Ta6WC7 in C2/m, neutral W-site vacancy, vs. pure elements, 56 atoms/cell | r2SCAN (remark: doubtful) | formation energy 1.03 eV
Ba2SrRuSb2O6 in P-3m1 | PBEsol (remark: doubtful: the cell and its end members may not have kept one structure) | energy of mixing from Ba3RuSb2O6 and Sr3RuSb2O6 in the P-3m1 structure -5.630 meV/atom
C15 TaV2 in Fd-3m, Au substitutional on vanadium, 1/16 substitution | r2SCAN | substitution energy -1.04 eV
MgCe in Pm-3m | r2SCAN | volume 29.2 Å³ per atom; vs lab value: volume = 29.61 Å³/atom (diffraction)
paratellurite (TeO2), Br substitutional on O, 1/16 substitution | r²SCAN+D3(BJ) (remark: doubtful: it includes the strain energy of another functional's geometry) | substitution energy 3.07 eV
Zn3Ta2O8 in C2/c, Sc substitutional on Zn (site 2 of 2), 1/6 substitution | HSE06 | substitution energy -2.72 eV
Nb8Co (100) surface in I4/mmm, thickness t = 19.2 Å | r2SCAN (remark: doubtful: the cells may be in different spin or electronic states, so their differences needn't come from the stated change) | surface energy 2.65 J/m²
Sn2Se3S, isolated sheet | r2SCAN | electron affinity 5.34 eV
Ca6Sn2O in Fm-3m, (111) surface, 22.5 Å film | r2SCAN | surface energy 0.94 J/m²
MgCo5Ga4 in P4/mmm | HSE06 | computed band gap 0.00 eV
CaSiN2 (110) surface in I-42d, thickness t = 5.5 Å | HSEsol | electron affinity 1.48 eV
Sn2GeSi in I2_12_12_1, Sb substitutional on Sn (next to 2 Ge and 2 Sn), 1/16 substitution | HSE06 | computed gap between filled and empty levels 0.000 eV
MgSn7O8 in I4mm, Al substituting for Sn (site 4 of 7), 1 in 14 | r²SCAN+D3(BJ) | lattice constant a 3.777 Å | lattice constant c 37.24 Å | mean distance from the doped site to its 4 nearest neighbours 1.839 Å | change in volume per atom -3.295 %
galena (PbS), Au substitutional on Pb, 1/16 substitution | r²SCAN+rVV10 | lattice constant a 5.932 Å | mean distance from the doped site to its 6 nearest neighbours 2.988 Å | change in volume per atom -0.724 %
Cs2SiH6 in Fm-3m | HSE06 | computed widest gap near the Fermi level 3.407 eV | computed gap between filled and empty levels 3.407 eV
CrZrCN (11-20) surface in R3m, thickness t = 6.3 Å | LDA (remark: not the ground state) | magnetic moment 0.22 μB per atom